LaPd2Ge2 (I4/mmm): calculated and measured properties

### Superconducting temperature
| source | value | notes |
|---|---|---|
| r²SCAN, by McMillan's formula | 2.4 K | calculated |
| r²SCAN | 2.2 K | calculated |
| r²SCAN, by Allen and Dynes formula | 2.5 K | calculated |
| experiment | 1.1 K | at the onset of the transition, from the heat capacity, on a polycrystal |

### Debye temperature
| source | value | notes |
|---|---|---|
| GGA-PBEsol | 279.1 K | calculated |
| r²SCAN | 279 K | calculated |
| experiment | 283 K | ThCr2Si2-type tetragonal, calorimetric, heat capacity |
| experiment | 291 K | ThCr2Si2-type, calorimetric, thermal relaxation calorimetry |

### Lattice constant a
| source | value | notes |
|---|---|---|
| r²SCAN | 4.385 Å | calculated |
| GGA-PBE | 4.41 Å | calculated |
| GGA-PBEsol | 4.337 Å | calculated |
| experiment | 4.338 Å | CeAl2Ga2 type |